DFT results

compound; space group; system; experimental value; method; result
cubic perovskite PbZrO3; -; -; PbZrO3 (Pbam): volume = 14.27 Å³/atom (100 K, diffraction); PBE; atomic volume 15 A^3/atom
orthorhombic copper sulfide Cu2S; Cmcm; -; Cu2S (P43212): volume = 15.02 Å³/atom (diffraction); PBE; atomic volume 17 A^3/atom
Mg2Zn3O5; Cm; +1.5% shear strain between [010] and [001]; -; PBEsol+D3(BJ); conduction-band effective mass 0.24 m_e
cubic tin carbide Sn7C; P-43m; -1.5% isotropic strain within the (001) plane; -; GFN1-xTB (tight binding); "strain energy -0.619 meV per atom; average in-plane normal stress (+ tensile, − compressive) 0.142 GPa"